Simulation summary

r²SCAN run on cubic PtFe₃ [Fm3̄m] finished: site magnetic moment (max.) = 3.15 μ_B, spontaneous magnetization = 2.11 T, magnitude of the spin polarization at the Fermi level = 54 %, ferromagnetic stabilization energy relative to the lowest competing magnetic order = 193 meV per magnetic atom; vs observed: PtFe3 (Cu3Au (L1_2) type, ordered, Pm-3m): saturation moment per atom = 2.2 μB (extrapolated to 0 K, magnetization); PtFe3 (Pm-3m): ordered moment = 2.7 μB (for Fe)
r²SCAN run on Mg2RuO4 [P4122] finished: site magnetic moment (max.) = 1.22 μ_B, spontaneous magnetization = 0.00 T, ferromagnetic stabilization energy relative to the lowest competing magnetic order = -3 meV per magnetic atom
r²SCAN run on monoclinic RhCuSr₃O₆ [C2/c] finished: site magnetic moment (max.) = 0.59 μ_B, spontaneous magnetization = 0.00 T, ferromagnetic stabilization energy relative to the lowest competing magnetic order = -12 meV per magnetic atom
r²SCAN run on Fe3Co4 [I4/mmm] finished: site magnetic moment (max.) = 3.06 μ_B, spontaneous magnetization = 2.35 T, magnitude of the spin polarization at the Fermi level = 26 %, ferromagnetic stabilization energy relative to the lowest competing magnetic order = 93 meV per magnetic atom